Simulation summary

With SevenNet-l3i5 (machine-learned potential), we obtain for Cd5OTe4 in I-4m2, #119 an average volume per atom of 31.4 Å³ per atom.

Calculations on 6H-SiC in P63mc (+1.6% biaxial strain in the (0001) plane) with GFN1-xTB (tight binding) yield an average volume per atom of 11.6 Å³ per atom. Measurements on unstrained SiC (6-layer polytype, P63mc) find a volume of 10.36 Å³/atom (diffraction).

Calculations on TaPdGe2 in P4/nmm with DFT (r2SCAN) yield an average volume per atom of 16.0 Å³ per atom.

With r2SCAN+SOC, we obtain for ruthenium aluminide (RuAl) in P4/mmm, #123 an average volume per atom of 13.3 Å³ per atom. As measured, RuAl (Pm-3m) has a volume of 13.39 Å³/atom (diffraction).

Calculations on francium thallium tantalum oxide (FrTl2TaO4) in I-42m, #121 with MS1 yield an average volume per atom of 23.5 Å³ per atom.

Calculations on NaLiSrSiO4 in I-4, #82 with HISS yield an average volume per atom of 11.8 Å³ per atom.

Calculations on AlSb in Pa-3 with DFT-PBEsol yield an average volume per atom of 26.4 Å³ per atom. Measurements on AlSb (F-43m) find a volume of 28.86 Å³/atom (diffraction).

With DFT-PBEsol, we obtain for intermetallic SrScZn4 in Pmmm, #47 an average volume per atom of 19.5 Å³ per atom.

Calculations on Be2SnGeP2As2 in C2, #5 with HSE03 yield an average volume per atom of 19.8 Å³ per atom.

Calculations on intermetallic TiIrZn2 in F-43m, #216 with PET-MAD-S 1.6 (machine-learned potential) yield an average volume per atom of 14.4 Å³ per atom.

With DFT (r2SCAN), we obtain for CdHg2MgSSe3 in Pm, #6 an average volume per atom of 27.6 Å³ per atom.

Calculations on strontium gallium selenide (SrGa4Se7) in C2/c, #15 with vdW-DF2 yield an average volume per atom of 31.2 Å³ per atom.

With mBEEF, we obtain for intermetallic BaCdSn in P6_3/mmc, #194 an average volume per atom of 34.7 Å³ per atom.

Calculations on Y2Se3 in C2/c with PET-OMat-S (machine-learned potential) yield an average volume per atom of 29.1 Å³ per atom.

Calculations on bismuth telluride (Bi2Te3) in I4_1md, #109 with DFT-PBEsol yield an average volume per atom of 36.0 Å³ per atom. As measured, Bi2Te3 (R-3m) has a volume of 33.95 Å³/atom (diffraction).

With PET-OMAD-S (machine-learned potential), we obtain for Zn4Pt2InAl in P-6m2 an average volume per atom of 16.3 Å³ per atom.

With DFT-PBEsol, we obtain for MgZnHg4Se4Te2 in Cm, #8 (at 8 GPa) an average volume per atom of 23.3 Å³ per atom.

Calculations on intermetallic Mn2Fe2PdPt in P2/m, #10 with DFT (r2SCAN) (remark: not the ground state) yield an average volume per atom of 14.1 Å³ per atom.

With MACE-MPA-0 (machine-learned potential), we obtain for HfScAu8Zn2 in P-1 (at 1.5 GPa) an average volume per atom of 17.8 Å³ per atom.

With DFT (r2SCAN), we obtain for Ga2Al2TeSe5 in P1 an average volume per atom of 26.9 Å³ per atom.

Calculations on chalcopyrite AgTlSe2 with PET-MAD-S 1.6 (machine-learned potential) yield an average volume per atom of 29.1 Å³ per atom. Experimentally, AgTlSe2 (P-31m) has a volume of 28.01 Å³/atom (diffraction).

With SevenNet-0 (machine-learned potential), we obtain for chalcopyrite zinc silicon nitride an average volume per atom of 10.5 Å³ per atom.

Calculations on IGZO (InGaZnO4) in R3m, #160 with DFT (r2SCAN) yield an average volume per atom of 11.6 Å³ per atom.

With HSE06+D3(BJ), we obtain for Bi4SOSe2Cl4 in Cm, #8 an average volume per atom of 25.7 Å³ per atom.

With MS2, we obtain for intermetallic ZnAu3 in Pm-3m, #221 an average volume per atom of 16.3 Å³ per atom. In experiments on ZnAu3 (Cmce), the volume is 16.26 Å³/atom (diffraction).

With DFT-PBEsol, we obtain for In5As4Sb in I-4m2, #119 an average volume per atom of 29.4 Å³ per atom.

Calculations on SiC2N4 in Pn-3m, #224 (at 2 GPa) with DFT-PBEsol yield an average volume per atom of 20.8 Å³ per atom.

Calculations on Pd2AuSbSn in P3m1 with optB88-vdW yield an average volume per atom of 20.5 Å³ per atom.

With AM05, we obtain for yttrium copper germanide (YCu3Ge) in P4mm, #99 an average volume per atom of 15.9 Å³ per atom.

Calculations on Si2STe3 in Cm with PET-OMAD-S+D3(BJ) (machine-learned potential) yield an average volume per atom of 28.0 Å³ per atom.

With PET-OMAD-S (machine-learned potential), we obtain for PbSi3 in C2/m an average volume per atom of 24.1 Å³ per atom.

Calculations on molybdenum aluminum germanide (Mo6AlGe) in Pm-3, #200 with DFT (LDA) yield an average volume per atom of 14.6 Å³ per atom.